{"compound": "B19 Mg0.5Cd0.5", "method": "DFT-r2SCAN", "r2SCAN electron-phonon resistivity at 300 K in the lowest-resistivity direction [uOhm cm]": 5.37, "ratio of the largest to the smallest principal resistivity calculated with r2SCAN": 1.46, "ρph(77 K) from Ziman's resistivity formula [uOhm cm]": 1.20, "phonon-limited temperature coefficient of resistivity α (r2SCAN, 300 K) [% per K]": 0.35, "Drude relaxation time at 300 K (r2SCAN) [fs]": 16.3, "r2SCAN plasma frequency [eV]": 6.84}
{"compound": "YAlSi", "space_group": "No. 63", "method": "DFT-r2SCAN", "r2SCAN electron-phonon resistivity at 300 K in the lowest-resistivity direction [uOhm cm]": 11.39, "ratio of the largest to the smallest principal resistivity calculated with r2SCAN": 2.61, "Ziman resistivity ρe-ph at T = 77 K (r²SCAN) [uOhm cm]": 1.64, "phonon-limited temperature coefficient of resistivity α (r2SCAN, 300 K) [% per K]": 0.39, "Drude relaxation time at 300 K (r2SCAN) [fs]": 16.6, "r2SCAN plasma frequency [eV]": 4.33}
{"compound": "ScCuBe4", "space_group": "No. 187", "method": "DFT-r2SCAN", "r2SCAN electron-phonon resistivity at 300 K in the lowest-resistivity direction [uOhm cm]": 10.08, "ratio of the largest to the smallest principal resistivity calculated with r2SCAN": 1.72, "Ziman resistivity ρe-ph at T = 77 K (r²SCAN) [uOhm cm]": 0.97, "phonon-limited (1/ρ)(dρ/dT) at T = 300 K [% per K]": 0.464, "Drude relaxation time at 300 K (r2SCAN) [fs]": 13.4, "r2SCAN plasma frequency [eV]": 5.11}
{"compound": "LaPt2Be2C", "space_group": "No. 139", "method": "DFT-r2SCAN", "r2SCAN electron-phonon resistivity at 300 K in the lowest-resistivity direction [uOhm cm]": 5.77, "ratio of the largest to the smallest principal resistivity calculated with r2SCAN": 7.52, "Ziman resistivity ρe-ph at T = 77 K (r²SCAN) [uOhm cm]": 1.25, "phonon-limited temperature coefficient of resistivity α (r2SCAN, 300 K) [% per K]": 0.399, "Drude relaxation time at 300 K (r2SCAN) [fs]": 24.1, "r2SCAN plasma frequency [eV]": 5.00}
{"compound": "YNi2P2", "space_group": "No. 139", "method": "DFT-r2SCAN", "r2SCAN electron-phonon resistivity at 300 K in the lowest-resistivity direction [uOhm cm]": 13.40}
{"compound": "lanthanum diiodide", "space_group": "No. 139", "method": "DFT-r2SCAN", "r2SCAN electron-phonon resistivity at 300 K in the lowest-resistivity direction [uOhm cm]": 44.82, "ratio of the largest to the smallest principal resistivity calculated with r2SCAN": 24.31, "ρph(77 K) from Ziman's resistivity formula [uOhm cm]": 13.95, "phonon-limited temperature coefficient of resistivity α (r2SCAN, 300 K) [% per K]": 0.34, "Drude relaxation time at 300 K (r2SCAN) [fs]": 13.4, "r2SCAN plasma frequency [eV]": 2.35}
{"compound": "ScRhH3", "space_group": "No. 63", "method": "DFT-r2SCAN", "r2SCAN electron-phonon resistivity at 300 K in the lowest-resistivity direction [uOhm cm]": 2.87, "ratio of the largest to the smallest principal resistivity calculated with r2SCAN": 79.09, "Ziman resistivity ρe-ph at T = 77 K (r²SCAN) [uOhm cm]": 0.92, "phonon-limited temperature coefficient of resistivity α (r2SCAN, 300 K) [% per K]": 0.491, "Drude relaxation time at 300 K (r2SCAN) [fs]": 39.6, "r2SCAN plasma frequency [eV]": 3.84}
{"compound": "delta′-niobium(III) nitride", "method": "DFT-r2SCAN", "r2SCAN electron-phonon resistivity at 300 K in the lowest-resistivity direction [uOhm cm]": 15.24, "ratio of the largest to the smallest principal resistivity calculated with r2SCAN": 1.28, "ρph(77 K) from Ziman's resistivity formula [uOhm cm]": 1.25, "phonon-limited temperature coefficient of resistivity α (r2SCAN, 300 K) [% per K]": 0.46, "Drude relaxation time at 300 K (r2SCAN) [fs]": 28.6, "r2SCAN plasma frequency [eV]": 3.10, "experiment": "NbN (Fm-3m): plasma energy 7.17 eV (film, 295 K, Drude-Lorentz fit to published optical spectra)"}
{"compound": "MgZn2-type KPb2", "method": "DFT-r2SCAN", "r2SCAN electron-phonon resistivity at 300 K in the lowest-resistivity direction [uOhm cm]": 50.74, "ratio of the largest to the smallest principal resistivity calculated with r2SCAN": 1.02, "ρph(77 K) from Ziman's resistivity formula [uOhm cm]": 12.22, "phonon-limited temperature coefficient of resistivity α (r2SCAN, 300 K) [% per K]": 0.337, "Drude relaxation time at 300 K (r2SCAN) [fs]": 5.1, "r2SCAN plasma frequency [eV]": 4.34}
{"compound": "Ti3Au2C2", "space_group": "No. 166", "method": "DFT-r2SCAN", "r2SCAN electron-phonon resistivity at 300 K in the lowest-resistivity direction [uOhm cm]": 31.95, "ratio of the largest to the smallest principal resistivity calculated with r2SCAN": 2, "Ziman resistivity ρe-ph at T = 77 K (r²SCAN) [uOhm cm]": 6.17, "phonon-limited (1/ρ)(dρ/dT) at T = 300 K [% per K]": 0.394, "Drude relaxation time at 300 K (r2SCAN) [fs]": 12.4, "r2SCAN plasma frequency [eV]": 3.21}
{"compound": "TiTa2C2", "space_group": "No. 166", "method": "DFT-r2SCAN", "r2SCAN electron-phonon resistivity at 300 K in the lowest-resistivity direction [uOhm cm]": 13.69, "ratio of the largest to the smallest principal resistivity calculated with r2SCAN": 1.04, "Ziman resistivity ρe-ph at T = 77 K (r²SCAN) [uOhm cm]": 1.33, "phonon-limited temperature coefficient of resistivity α (r2SCAN, 300 K) [% per K]": 0.46, "Drude transport lifetime τtr at T = 300 K [fs]": 24.8, "r2SCAN plasma frequency [eV]": 3.77}
{"compound": "CaGa2", "space_group": "No. 74", "method": "DFT-r2SCAN", "r2SCAN electron-phonon resistivity at 300 K in the lowest-resistivity direction [uOhm cm]": 24.05, "ratio of the largest to the smallest principal resistivity calculated with r2SCAN": 2.17, "Ziman resistivity ρe-ph at T = 77 K (r²SCAN) [uOhm cm]": 5.65, "phonon-limited temperature coefficient of resistivity α (r2SCAN, 300 K) [% per K]": 0.356, "Drude relaxation time at 300 K (r2SCAN) [fs]": 13.0, "r2SCAN plasma frequency [eV]": 3.36}
{"compound": "ScCuSn", "space_group": "No. 186", "method": "DFT-r2SCAN", "r2SCAN electron-phonon resistivity at 300 K in the lowest-resistivity direction [uOhm cm]": 16.59, "ratio of the largest to the smallest principal resistivity calculated with r2SCAN": 2.92, "Ziman resistivity ρe-ph at T = 77 K (r²SCAN) [uOhm cm]": 3.09, "phonon-limited (1/ρ)(dρ/dT) at T = 300 K [% per K]": 0.366, "Drude relaxation time at 300 K (r2SCAN) [fs]": 58.8, "r2SCAN plasma frequency [eV]": 1.98}
{"compound": "LiPd2Cu", "space_group": "P4/mmm", "method": "DFT-r2SCAN", "r2SCAN electron-phonon resistivity at 300 K in the lowest-resistivity direction [uOhm cm]": 3.53, "ratio of the largest to the smallest principal resistivity calculated with r2SCAN": 1.14, "Ziman resistivity ρe-ph at T = 77 K (r²SCAN) [uOhm cm]": 0.68, "phonon-limited temperature coefficient of resistivity α (r2SCAN, 300 K) [% per K]": 0.359, "Drude relaxation time at 300 K (r2SCAN) [fs]": 42.3, "r2SCAN plasma frequency [eV]": 5.49}
{"compound": "Na2PtH2", "space_group": "No. 139", "method": "DFT-r2SCAN", "r2SCAN electron-phonon resistivity at 300 K in the lowest-resistivity direction [uOhm cm]": 24.05, "ratio of the largest to the smallest principal resistivity calculated with r2SCAN": 17.35, "Ziman resistivity ρe-ph at T = 77 K (r²SCAN) [uOhm cm]": 6.69, "phonon-limited temperature coefficient of resistivity α (r2SCAN, 300 K) [% per K]": 0.389, "Drude transport lifetime τtr at T = 300 K [fs]": 55.3, "r2SCAN plasma frequency [eV]": 1.59}
{"compound": "LiPt", "space_group": "No. 187", "method": "DFT-r2SCAN", "r2SCAN electron-phonon resistivity at 300 K in the lowest-resistivity direction [uOhm cm]": 3.25, "ratio of the largest to the smallest principal resistivity calculated with r2SCAN": 3.6, "ρph(77 K) from Ziman's resistivity formula [uOhm cm]": 0.72, "phonon-limited temperature coefficient of resistivity α (r2SCAN, 300 K) [% per K]": 0.36, "Drude relaxation time at 300 K (r2SCAN) [fs]": 23.0, "r2SCAN plasma frequency [eV]": 7.05}